DFT results

Q: What does Stillinger-Weber (force field) give for trigonal ordered Cd₀.₅Hg₀.₅S₀.₅Se₀.₅ in No. 156 (remark: without LO-TO splitting)?
A: The maximum zone-center phonon frequency (no LO-TO splitting) is 357 cm^-1.

Task: estimate the DFT-PBE result for LiGaSe2 in R3m (remark: without LO-TO splitting).
Answer: maximum zone-center phonon frequency (no LO-TO splitting) 407 cm^-1

Task: estimate the PET-OMat-S (machine-learned potential) result for monoclinic ordered GaAs₀.₂Sb₀.₈ in No. 8 (remark: without LO-TO splitting).
Answer: maximum zone-center phonon frequency (no LO-TO splitting) 231 cm^-1

Task: estimate the DFT-PBEsol result for ScNbSi2 in Pmn21 (remark: without LO-TO splitting).
Answer: maximum zone-center phonon frequency (no LO-TO splitting) 431 cm^-1

Task: estimate the DFT-PBEsol result for tetragonal Ta₂Mo₂CN in No. 119 (remark: without LO-TO splitting).
Answer: maximum zone-center phonon frequency (no LO-TO splitting) 685 cm^-1

Q: What does DFT-PBE give for monoclinic ordered Hf₀.₅Zr₀.₅N in No. 12 (remark: without LO-TO splitting)?
A: The maximum zone-center phonon frequency (no LO-TO splitting) is 628 cm^-1.

Task: estimate the r²SCAN+rVV10 result for graphite (carbon) in No. 194 (remark: without LO-TO splitting).
Answer: maximum zone-center phonon frequency (no LO-TO splitting) 1607 cm^-1
When it is measured, the highest zone-centre phonon is 1338 cm⁻¹ (polycrystal, UV Raman).

Q: What does PET-OMAD-S (machine-learned potential) give for trigonal InGaAlP₃ in No. 156 (remark: without LO-TO splitting)?
A: The maximum zone-center phonon frequency (no LO-TO splitting) is 429 cm^-1.

Task: estimate the Stillinger-Weber (force field) result for monoclinic HgZn₅Te₆ in No. 8 (remark: without LO-TO splitting).
Answer: maximum zone-center phonon frequency (no LO-TO splitting) 275 cm^-1

Q: What does DFT-PBE give for monoclinic ordered InP₀.₅As₀.₂₅Sb₀.₂₅ in No. 8 (remark: without LO-TO splitting)?
A: The maximum zone-center phonon frequency (no LO-TO splitting) is 302 cm^-1.

Q: What does DFT-PBE give for CrTaO4 in Cmmm (remark: without LO-TO splitting)?
A: The maximum zone-center phonon frequency (no LO-TO splitting) is 767 cm^-1.

Task: estimate the PET-OMat-S (machine-learned potential) result for BaHfSbBi in R3m (remark: without LO-TO splitting).
Answer: maximum zone-center phonon frequency (no LO-TO splitting) 131 cm^-1

Task: estimate the MACE-MPA-0 (machine-learned potential) result for tetragonal BaSrRuO₄ in No. 107 (remark: without LO-TO splitting).
Answer: maximum zone-center phonon frequency (no LO-TO splitting) 526 cm^-1

Task: estimate the SevenNet-l3i5+D3(BJ) (machine-learned potential) result for monoclinic WMo₂S₃Se₃ in No. 8 (remark: without LO-TO splitting).
Answer: maximum zone-center phonon frequency (no LO-TO splitting) 420 cm^-1

Task: estimate the SevenNet-l3i5 (machine-learned potential) result for tetragonal NiIn₂ in No. 140 (remark: without LO-TO splitting).
Answer: maximum zone-center phonon frequency (no LO-TO splitting) 192 cm^-1

Task: estimate the MACE-MPA-0 (machine-learned potential) result for orthorhombic NbPt₂Al₃ in No. 26 (remark: doubtful: it relaxed to a cell whose proportions differ from the given one's by over 8%; without LO-TO splitting).
Answer: maximum zone-center phonon frequency (no LO-TO splitting) 321 cm^-1

Task: estimate the PET-OMAD-S (machine-learned potential) result for orthorhombic ordered W₀.₅Mo₀.₅N in No. 58 (remark: without LO-TO splitting).
Answer: maximum zone-center phonon frequency (no LO-TO splitting) 635 cm^-1

Task: estimate the PET-MAD-S 1.6 (machine-learned potential) result for monoclinic RhCuAl₂ in No. 12 (remark: without LO-TO splitting).
Answer: maximum zone-center phonon frequency (no LO-TO splitting) 380 cm^-1

Task: estimate the DFT-PBEsol result for ScZnInO4 in R3m (remark: without LO-TO splitting).
Answer: maximum zone-center phonon frequency (no LO-TO splitting) 626 cm^-1

Task: estimate the PET-MAD-S 1.6 (machine-learned potential) result for trigonal LiCuClBr in No. 156 (remark: without LO-TO splitting).
Answer: maximum zone-center phonon frequency (no LO-TO splitting) 370 cm^-1

Task: estimate the PET-OMAD-S (machine-learned potential) result for Pd2GeSi in Pmc21 (remark: without LO-TO splitting).
Answer: maximum zone-center phonon frequency (no LO-TO splitting) 344 cm^-1

Q: What does DFT (LDA) give for monoclinic ordered PbS₀.₅Se₀.₅ in No. 12 (remark: without LO-TO splitting)?
A: The maximum zone-center phonon frequency (no LO-TO splitting) is 211 cm^-1.

Q: What does SevenNet-l3i5 (machine-learned potential) give for cubic InTiF₄ in No. 215 (remark: without LO-TO splitting)?
A: The maximum zone-center phonon frequency (no LO-TO splitting) is 695 cm^-1.

Q: What does PET-MAD-S 1.6 (machine-learned potential) give for TiNbCN in C2/m (remark: without LO-TO splitting)?
A: The maximum zone-center phonon frequency (no LO-TO splitting) is 660 cm^-1.

Task: estimate the DFT-PBE result for monoclinic Zr₂NbMoC₄ in No. 12 (remark: without LO-TO splitting).
Answer: maximum zone-center phonon frequency (no LO-TO splitting) 662 cm^-1

Task: estimate the EAM (force field) result for trigonal PtCuAl₃ in No. 156 (remark: doubtful: it relaxed to a cell whose proportions differ from the given one's by over 8%; without LO-TO splitting).
Answer: maximum zone-center phonon frequency (no LO-TO splitting) 332 cm^-1

Task: estimate the PET-OMat-S (machine-learned potential) result for orthorhombic AuCuSn₂ in No. 58 (remark: without LO-TO splitting).
Answer: maximum zone-center phonon frequency (no LO-TO splitting) 204 cm^-1

Task: estimate the PET-OMAD-S (machine-learned potential) result for orthorhombic ordered In₀.₆Al₀.₄As in No. 44 (remark: without LO-TO splitting).
Answer: maximum zone-center phonon frequency (no LO-TO splitting) 342 cm^-1

Task: estimate the DFT-PBE result for CdHgZn2S4 in P3m1 (remark: without LO-TO splitting).
Answer: maximum zone-center phonon frequency (no LO-TO splitting) 320 cm^-1

Task: estimate the PET-OMat-S+D3(BJ) (machine-learned potential) result for monoclinic ordered Sn₀.₅Si₀.₅SSe in No. 6 (remark: without LO-TO splitting).
Answer: maximum zone-center phonon frequency (no LO-TO splitting) 424 cm^-1

Task: estimate the MACE-MPA-0 (machine-learned potential) result for orthorhombic Fe₅PtNi₄ in No. 47 (remark: without LO-TO splitting).
Answer: maximum zone-center phonon frequency (no LO-TO splitting) 245 cm^-1

Q: What does DFT-PBEsol give for TiV3Al2C2 in P3m1 (remark: without LO-TO splitting)?
A: The maximum zone-center phonon frequency (no LO-TO splitting) is 714 cm^-1.